1. Ir3SbO8 (space group Immm): r²SCAN total magnetic moment per atom 0.00 Bohr magnetons per atom
2. ordered Cd2AsI0.5Br0.5 (space group I-42m): r2SCAN+rVV10 compression modulus 37 GPa
3. FeRuO4 (space group P21212): r²SCAN total magnetic moment per atom 0.00 Bohr magnetons per atom
4. FeZrF7 (space group P42/n): r2SCAN+U+rVV10 (remark: the magnetic order is undecided) total magnetic moment per atom 0.00 Bohr magnetons per atom
5. Nd2NiPtO6 (space group P21/c): r²SCAN crystal density 8.74 g/cm³, energy relative to competing phases -17 meV per atom
6. ZrSnSe3 (space group Pnma), (001) surface: r²SCAN surface energy per unit area 0.08 J m⁻²
7. SnMo2O6 (space group Pmn21): r2SCAN+U+rVV10 (remark: the magnetic order is undecided) total magnetic moment per atom 0.44 Bohr magnetons per atom
8. cadmium pyroantimonate (space group P21): r²SCAN cell volume per atom 12.6 Å3/atom
9. LiNi5CoO8 (space group Immm): r2SCAN+U crystal density 5.83 g/cm³, energy relative to competing phases 11 meV per atom
10. Mo3Bi (space group C2/m): r2SCAN+rVV10 formation enthalpy 0.03 eV per atom
11. NaBiTc2O6 (space group Pmn21): r2SCAN+rVV10 computed band-gap energy 1.32 eV
12. NbMn3Os2 (space group R32), no spin: r²SCAN cell volume per atom 13.1 Å3/atom
13. beta-cristobalite silicon(IV) oxide (space group I-42d): PBE0 computed minimum direct energy gap 8.36 eV, crystal density 2.16 g/cm³, energy relative to competing phases -376 meV per atom; vs experiment: SiO2 (P42/mnm): optical gap 8.75 eV (single crystal, 290 K, optical absorption threshold); SiO2 (low-tridymite): density 2.26 g/cm³ (298 K)
14. Ti8VCr3Sn4 (space group P-43m): r²SCAN cell volume per atom 17.3 Å3/atom
15. Nb2Cr2C3 (space group R-3m), double counting: fixed, bands: pbesol, kelvin: 600: PBEsol+DMFT at 600 K with a fixed double counting, paramagnetic band gap of the paramagnetic state from DMFT 0.0 eV, DMFT quasiparticle mass enhancement m*/m_b 1.64, DMFT Sommerfeld coefficient C_el/T per formula unit 15.5 mJ/(mol K²), max. long-lived local moment m_z (DMFT, PM phase) 0.66 Bohr magnetons, largest single-axis instantaneous local moment from dynamical mean-field theory 2.13 Bohr magnetons
16. Be2CON2 (space group P63cm): r2SCAN+rVV10 crystal density 2.79 g/cm³, energy relative to competing phases 16 meV per atom, cohesive energy E_c 6.08 eV per atom
17. IrTeF7 (space group P-1): r2SCAN+rVV10 cell volume per atom 15.1 Å3/atom
18. YSe2F (space group C2): r2SCAN+rVV10 formation enthalpy -2.39 eV per atom
19. Cu5FeSc4Ga2O13 (space group P-6m2): r2SCAN+U compression modulus 161 GPa
20. AgIr2O5 (space group Pmma): r²SCAN cell volume per atom 11.8 Å3/atom
21. Ga2V4S7 (space group R3m): r²SCAN G-modulus 24 GPa, Young's modulus of elasticity 59 GPa
22. Ba2CaRuSb3 (space group P1): r²SCAN cell volume per atom 33.0 Å3/atom
23. Y2Sc2ZrP3 (space group P21/c): r2SCAN+rVV10 formation enthalpy -1.34 eV per atom
24. MnFe5B3 (space group Cmcm): r²SCAN (remark: the magnetic order is undecided) magnitude of the spin polarization at the Fermi level 30 %, energy by which FM order is favored over the best competing order 3 meV per magnetic atom
25. ordered ZnGaAlAs2Se0.5S0.5 (space group P3m1): HSE computed minimum direct energy gap 1.96 eV, crystal density 4.51 g/cm³, energy relative to competing phases 27 meV per atom
26. K2SeI6 (space group I4/m): HSE computed band-gap energy 1.77 eV
27. SrIn2Ge6As2 (space group P-3m1): r²SCAN formation enthalpy -0.34 eV per atom
28. PbSn6GeS8 (space group R3), light: lamp, lifetime: 1, gap: HSE06, bands: semilocal: AMSET (on r2SCAN's bands) μ_n in the cell 32.9 cm²/(V s), hole mobility μ_p in the solar cell 27.7 cm²/(V s)
29. Ag2CuO(SeO3) (space group P-1): r2SCAN+rVV10 crystal density 6.61 g/cm³, energy relative to competing phases 43 meV per atom, cohesive energy E_c 3.67 eV per atom
30. tribarium diantimonide (space group I-42d): r2SCAN+rVV10 formation enthalpy -1.30 eV per atom; vs experiment: Ba3Sb2 (phase not stated): formation enthalpy -175 kcal/mol, or -1.518 eV/atom (298 K)
31. GaP3N6 (space group P21/c): r2SCAN+rVV10 formation enthalpy -0.45 eV per atom
32. MnSi2 (space group Fddd): PBEsol+DMFT at 600 K with a fixed double counting percentage of magnetic-ion-derived states at the poorer edge of the DMFT gap E_g, reported as 0 if E_g is zero or set by a wide band 0.00 %, average long-lived magnetic moment of the Mn atoms from DMFT 0.65 Bohr magnetons